crystal & space group & system & observed & functional & result \\
\hline
cubic perovskite RbPbI$_{3}$ & - & - & - & DFT (r2SCAN) & density ρ 4.396 g/cm3; avg. NN distance r$_{NN}$ 3.430 Å; lattice parameter a 6.336 Å; average distance from the Rb site to its 12 nearest neighbors 4.480 Å \\
spinel CuCo$_{2}$S$_{4}$ & - & biaxially strained by -0.8% in the (001) plane & unstrained CuCo2S4 (carrollite, Fd-3m): density = 4.83 g/cm³ & DFT-PBE & density ρ 4.872 g/cm3; avg. NN distance r$_{NN}$ 2.247 Å; shortest S–X distance (X in the first shell) 2.245 Å; d$_{max}$ from S to its first coordination shell 2.257 Å; perpendicular strain ε$_{⊥}$ along the (001) normal 0.724 % \\
cubic CsSnCl3 & Pm-3m & - & a = 5.504 Å (diffraction); CsSnCl3 (monoclinic, P21/c): density = 3.46 g/cm³ (single crystal, X-ray density) & DFT-PBEsol & density ρ 3.583 g/cm3; avg. NN distance r$_{NN}$ 2.975 Å; lattice parameter a 5.495 Å; average distance from the Sn site to its 6 nearest neighbors 2.747 Å \\
orthorhombic VOClBr & #44 & - & - & PBE+D3(BJ) & density ρ 3.877 g/cm3; avg. NN distance r$_{NN}$ 2.133 Å; lattice parameter a 3.547 Å; length of lattice vector b 3.598 Å; c lattice constant 12.23 Å; average distance from the O site to its 2 nearest neighbors 1.799 Å \\